| compound | symmetry | case | functional | remark | result | measured |
|---|---|---|---|---|---|---|
| La2Co4InGa3 | P-4m2 | +1% uniaxial strain along [001] | PBEsol | - | D(E) averaged from about 0.2 eV below to about 0.2 eV above E_F 0.637 states/eV per atom; strain energy 0.435 meV/atom; uniaxial tensile stress (negative in compression) 0.944 GPa | - |
| Pt4K2SeS5 | #8 | - | evGW0@r²SCAN | - | calculated E_g (direct) 2.231 eV | - |
| Pt3Ti3Ge2Si | #44 | +1.6% (001) biaxial strain, out-of-plane dimension fixed | r2SCAN | - | average nearest-neighbor distance 2.565 Å; minimum first-shell distance around Pt 2.538 Å; first-shell Pt bond distance (max.) 2.645 Å | - |
| C4H9Cl2F3O3PTeSb | #14 | - | r²SCAN+D3(BJ) | doubtful: two programs disagree under rVV10 | hole conductivity effective mass (directional harmonic mean) 3.679 m0 | - |
| Mg2Pb3S5 | #139 | - | PBEsol | - | conduction-band effective mass 0.19 m0 | - |
| Cd6S2SeTe3 | #8 | -2% biaxial strain parallel to (001) | PBEsol | - | strain energy 4.278 meV/atom; avg. in-plane stress (+ = tension) -1.132 GPa | - |
| Ga4Se3S | P1 | Cm order with 39% unlike pairs | HSE06+D3 | - | calculated E_gap 2.11 eV | - |
| BiMnO3 | #221 | - | SevenNet-0 (machine-learned potential) | - | volume per atom 12.2 Å3/atom | - |
| Pd5Ba | #191 | - | PBEsol | - | ΔH_f -0.32 eV atom⁻¹ | - |
| ordered Hf0.5Zr0.5Fe2 | #164 | - | r2SCAN | - | bulk modulus B_0 141 GPa | - |
| HfAu2BaS4 | #23 | constrained to the BaAu2HfSe4 lattice | HSE06 | - | calculated E_gap 2.43 eV | - |
| RuScSr2O6 | #123 | ordered P4/mmm structure with 67% unlike-atom pairs | SevenNet-0 (machine-learned potential) | - | volume per atom 13.2 Å3/atom | - |
| L12 Cu3Au | - | - | PBEsol | - | polycrystalline Poisson's ratio ν (Hill average) 0.353; longitudinal wave velocity of the polycrystalline aggregate 4.411 km/s; S-wave velocity of the polycrystalline material 2.101 km/s; elastic-constant Debye temperature T_D 299.4 K | Debye temperature = 284 K |
| Au3AgPd2Cr2 | #69 | - | BEEF-vdW | - | magnetic moment 1.08 μB/atom | - |
| MgSr2Cl6 | #12 | - | HSE06+BSE | - | reflectance R at λ = 589 nm 9.234 %; refractive index at 589 nm 1.873 | - |
| Pb3Cd2S3Se2 | #44 | - | PBEsol | - | calculated E_gap 0.91 eV | - |
| ordered Ta0.2Nb0.8W | #123 | - | LAK | - | D(E) averaged from about 0.2 eV below to about 0.2 eV above E_F 0.695 states/eV per atom | - |
| C14H16Cl2N2O6 | P-1 | - | r²SCAN+rVV10 | - | volume per atom 9.2 Å3/atom | volume = 9.91 Å³/atom (180 K, diffraction) |
| Ga4CdAs4Se | #8 | constrained to the CdGa4P4Se lattice | PBEsol | doubtful: it relaxed to a cell whose proportions differ from the given one's by over 8% | hole conductivity effective mass (directional harmonic mean) 0.132 m0 | - |
| BiTe | F-43m | - | PET-MAD-S 1.6 (machine-learned potential) | - | total energy with respect to the NaCl-type structure 385.7 meV/atom | - |
| Al3CuAg2 | #123 | constrained to the Rh2CuAl3 lattice | LDA | - | D(E) averaged from about 0.2 eV below to about 0.2 eV above E_F 0.277 states/eV per atom | - |
| GeSn2Zn3O6 | #99 | at 2 GPa | DD-r²SCANH | - | calculated E_gap 2.48 eV | - |
| Sr3AsClBr2 | #123 | -0.5% biaxial strain parallel to (001) | HSE06 | - | strain perpendicular to the (001) plane 0.129 % | - |
| β-HgS | F-43m | +2.4% uniaxial strain along [110] | r2SCAN | - | crystal density 7.344 g/cm³; average nearest-neighbor distance 2.576 Å; minimum first-shell distance around S 2.576 Å; first-shell S bond distance (max.) 2.578 Å; average lateral strain -0.928 % | unstrained HgS (β (black), F-43m): density = 7.73 g/cm³ (powder) |
| Li2RbBrCl2 | #71 | +1.6% [010] uniaxial strain, lateral dimensions fixed | N12-SX | - | conduction-band effective mass 0.41 m0 | - |
| V2Ti2CN3 | #65 | - | vdW-DF3-opt1 | - | D(E) averaged from about 0.2 eV below to about 0.2 eV above E_F 0.522 states/eV per atom | - |
| AuCrZr2 | #123 | - | SCAN | - | D(E) averaged from about 0.2 eV below to about 0.2 eV above E_F 0.795 states/eV per atom; average v_F 3.628 10⁵ m/s | - |
| Al6BP7 | R3m | - | r2SCAN | - | conduction-band effective mass 0.21 m0 | - |
| AlGa2InP2N2 | #3 | uniaxially strained by +2% along [010] | r2SCAN | - | volume per atom 16.5 Å3/atom | - |
| AgCu3 | C2/m | -1.2% biaxial strain in the (001) plane | r2SCAN | - | D(E) averaged from about 0.2 eV below to about 0.2 eV above E_F 0.268 states/eV per atom; average v_F 10.98 10⁵ m/s; strain energy 1.571 meV/atom; avg. in-plane stress (+ = tension) -1.629 GPa | - |
| As2S3 | P-1 | +0.5% uniaxial strain along [010] | HSE06+D3 | - | calculated E_gap 2.82 eV | unstrained As2S3 (amorphous): optical gap = 2.4 eV (Tauc gap, bulk glass, approximate) |
| Rh3MnO8 | #166 | - | r²SCAN+rVV10 | doubtful | D(E) averaged from about 0.4 eV below to about 0.4 eV above E_F 0.559 states/eV per atom; maximum local spin moment 2.968 Bohr magnetons | - |